Computed values

formula; symmetry; system; method; remark; result; lab value
calcium-ferrite-type CaGa2O4; Pnma; -; r2SCAN; -; incompressibility 190 GPa; -
GaNaO8W2; P2/c; -; r2SCAN+U; -; atomic volume 11.6 Å^3/atom; -
O3RaSn; R-3m; -; r2SCAN; -; ΔEf -2.31 eV atom⁻¹; -
6H-H3MgRb; -; -; DD-r2SCANH with spin-orbit coupling; -; smallest vertical gap relative to the band gap Eg, both from DD-r2SCANH 0.34 eV; -
Ag2MgSiTe4; I-42m; -; r2SCANh; -; atomic volume 31.2 Å^3/atom; -
CaGe2O3; Pnma; start: r²SCAN; GW (G₀W₀@r2SCAN); -; calculated VBM–CBM gap 3.78 eV; -
BBiO3; P2_1/c; -; HSE06; without LO-TO splitting; highest-frequency Γ mode without LO–TO splitting 1290 cm-1; -
Al2CaO4; Fd-3m; -; AMSET (on r2SCAN's bands); -; "electron mobility in the photodiode 217.4 cm2/V·s; μh (photodiode) 7.0 cm2/V·s"; -
FeO4Zn; P2/c; -; HSE06; -; calculated lowest direct bandgap 1.18 eV; -
Heusler HfInPd2; -; -; r2SCAN; -; atomic volume 17.5 Å^3/atom; -
As8Fe3Rh; P2/m; -; r2SCAN; -; atomic volume 15.8 Å^3/atom; -
NbReSi; P-62m; -; r2SCAN; -; net magnetization 0.00 μB/atom; -
Al2O4Sr (110); P2_1/c; -; r2SCAN; -; E_surf 1.46 J m-2; -
YCrB4; Pbam; -; r2SCAN; -; atomic volume 9.8 Å^3/atom; volume = 9.87 Å³/atom (diffraction)
Y5Se5S2; C2/m; -; r2SCAN+rVV10; -; atomic volume 24.7 Å^3/atom; -
Pd3S2; R32; -; r2SCAN; -; "ωp,min over all directions 3.14 eV; largest principal value of the plasma frequency tensor 3.33 eV; r.m.s. velocity on the Fermi surface 4.36 10⁵ m/s; ρλ figure of merit 22.2 10⁻¹⁶ Ω m²; ρ × λ (best axis) 21.5 10⁻¹⁶ Ω m²; ρλ along the worst axis 22.6 10⁻¹⁶ Ω m²"; -